Crystal  Space group  Case  Functional  Remark  Result  experimental value
rhodium sesquioxide  R-3c  (0001) in-plane biaxial strain of +2%  r2SCAN+D3(BJ)  -  hole eff. mass (directional harmonic avg.) 2.184 m₀; E_strain 8.677 meV/atom; mean in-plane stress σ_∥ (positive = tensile) 6.681 GPa  -
Ba2AgAuAs2  P-6m2  -  LDA  -  enthalpy of formation -0.90 eV/atom  -
magnesium iodide  -  nanosheet  PBE  -  ionisation energy 6.46 eV  -
cubic Laves phase LaAl2  Fd-3m  -  PBEsol  without LO-TO splitting  ω_max(Γ) 328 1/cm  -
FeNbTe2Se2  P-6m2  -  r2SCAN  -  calculated band gap 0.00 eV  -
Y6Co2Ga  Immm  -  PBE  -  a 9.294 Å; lattice parameter b 9.596 Å; c 9.849 Å  -
WC-type niobium mononitride  -  -  PBE  -  enthalpy of formation -1.17 eV/atom  NbN (hexagonal): formation enthalpy -55.9 kcal/mol (298 K)
WReS3Se  P3m1  -  LDA  -  density of states N(E) averaged over approximately E_F ± 0.2 eV 0.548 states/eV per atom; spin polarisation in the vicinity of the Fermi level 5.41 %; highest spin moment of any atom 0.325 μB  -
ferroelectric LN  R3c  -  PBE  -  atomic volume 10.9 Å³ per atom  volume 10.62 Å³/atom (293 K, diffraction)
TiReS3Se  P3m1  -1% biaxial strain in the (0001) plane  PBE+D3(BJ)  -  net magnetization 0.05 μB per atom  -
calcium metaplumbate  Pm-3m  -  LDA  doubtful  density of states N(E) averaged over approximately E_F ± 0.2 eV 0.099 states/eV per atom  -
Mg3ZnF8  Pmmm  -  LDA  -  enthalpy of formation -3.36 eV/atom  -
YDy3Ni4Sb4  P-43m  at 12 GPa  HSEsol  -  net magnetization 1.25 μB per atom  -
SrPbGe2O6  P4/mmm  -  SevenNet-0 (machine-learned potential)  -  atomic volume 11.7 Å³ per atom  -
fcc palladium  -  -  PBEsol  doubtful  volumetric mass density 12.16 g/cm3  density 12 g/cm³ (near STP)
Al4C2Si  R3m  -  PBE  -  atomic volume 14.3 Å³ per atom  -